crystal & space group & system & method & remark & result & expt. \\
\hline
2H-WSe2 & P63/mmc & +4.5% shear strain between [1-100] and [11-20] & LDA & without LO-TO splitting & highest phonon wavenumber at q = 0 (without LO–TO splitting) 309 cm-1 & unstrained WSe2 (P63/mmc): highest zone-centre phonon 310 cm⁻¹ (resonant Raman scattering) \\
BaSrPd2Si2Ge4 & Amm2, orthorhombic & - & PBEsol & - & longitudinal sound speed in the polycrystalline material 4.663 km s⁻¹; speed of sound (shear waves, polycrystal) 2.538 km s⁻¹; ΘD (elastic) 310.8 K & - \\
MgScCu4 & F-43m, cubic & uniaxial strain ∥ [111]: +2%, transverse dimensions constant & HSE06 & - & calculated band gap Eg 0.00 eV & - \\
Cu2InGaSeS3 & Cm & - & LDA & doubtful: it includes the strain energy of another functional's geometry & formation energy per atom -0.56 eV/atom & - \\
BeGeSb2 & I-42d, tetragonal & - & LDA & - & formation energy per atom 0.06 eV/atom & - \\
Sr2PtO4 & Imma, orthorhombic & - & LDA & doubtful: it includes the strain energy of another functional's geometry & formation energy per atom -2.11 eV/atom & - \\
ZnMoN2 & P63/mmc & +0.75% biaxial strain in the (10-10) plane & HSE06 & - & softest optical mode frequency at q = 0 (negative if unstable) 70.59 cm-1 & - \\
RuCuP & F-43m, cubic & - & PBEsol & - & near-Fermi-level density of states (DOS, window half-width ≈ 0.2 eV) 0.472 states/eV per atom; Fermi velocity averaged over the Fermi surface 6.265 10⁵ m/s; Hill shear modulus 68.59 GPa; isotropic Young's modulus in the Voigt–Reuss–Hill (VRH) scheme 185.9 GPa; elastic tensor component C11 305.3 GPa; elastic tensor component C12 169.0 GPa & - \\
K2NaRhH6 & P-3m1 & - & PBEsol & - & electron effective mass 0.78 m_0 & - \\
Fr2NbSeI4Cl & I4mm, tetragonal & - & PET-MAD-S 1.6 (machine-learned potential) & - & mean atomic volume 40.7 Å3/atom & - \\
B19 MoRh & Pmma & +1.5% shear strain between [100] and [001] & r2SCAN & without LO-TO splitting & highest phonon wavenumber at q = 0 (without LO–TO splitting) 222 cm-1 & - \\
In5BAs2Sb4 & P3m1, trigonal & - & PET-OMat-S (machine-learned potential) & doubtful: the cell is unstable against strain in DFT & elastic tensor component C11 -457.2 GPa; elastic tensor component C12 545.1 GPa; elastic tensor component C13 27.75 GPa; elastic tensor component C33 83.59 GPa; elastic tensor component C44 -13.12 GPa & - \\